Calculated properties

PbHgAg2Se2Te2 (Fmm2, No. 42) by PET-OMAD-S (machine-learned potential) => bulk modulus 43 GPa
Pd2BaP2 (I4/mmm, No. 139) by PBEsol => bulk modulus 69 GPa
PdMoNb2 (P4/mmm, No. 123) by PET-MAD-S 1.6 (machine-learned potential) => bulk modulus 183 GPa
Mg3CdO4 (Cmmm, No. 65) by PET-OMAD-S (machine-learned potential) => bulk modulus 152 GPa
InGa2P2As (I-4m2) by PBEsol => bulk modulus 73 GPa
α-quartz silicon dioxide by PET-OMAD-S (machine-learned potential) => bulk modulus 34 GPa; vs expt.: bulk modulus = 38.3 GPa (single crystal, Hill average of measured single-crystal constants)
WPO4 (Amm2) by PBEsol => bulk modulus 135 GPa
TiZr2HfO8 (Cmm2, No. 35) by r2SCAN => bulk modulus 223 GPa